Benchmark for C16H13NO2 (P-1)

### Volume
| source | value | notes |
|---|---|---|
| expt. | 8.84 Å³/atom | 150 K, diffraction |
| PBEsol+D3(BJ) | 8.233 Å³/atom | calculated |
| r2SCAN+rVV10 | 8.98 Å³/atom | calculated |
| rVV10 | 8.637 Å³/atom | calculated |